Compound; Symmetry; experimental value; Functional; Remark; ΔHf [eV per atom]
InScN2; Pmc21; -; LDA; doubtful: it includes the strain energy of another functional's geometry; -1.1
cubic C4 Ta1 Zr3; Pm-3m, cubic; -; PET-MAD-S 1.6 (machine-learned potential); -; -1.0
hexagonal Ni6 Pb1 Zn1; P-6m2, hexagonal; -; PBEsol; -; 0.0
rhombohedral Bi1 I6 In1 Na2; R3, rhombohedral; -; PBEsol; -; -0.9
Nb3Al; P4/mmm; Nb3Al (Pm-3n): formation enthalpy -77 kJ/mol (powder, 298 K, Knudsen effusion vapour pressure); PBEsol; -; -0.2
hexagonal As4 Fe6 Mg1; P-6m2, hexagonal; -; r2SCAN; doubtful: it includes the strain energy of another functional's geometry; 0.0
trigonal Ba3 Hf1 Mn2 O9; P3m1, trigonal; -; r2SCAN; -; -2.9
orthorhombic Al1 Rh1 Ru1; Cmcm, orthorhombic; -; PBEsol; -; -0.2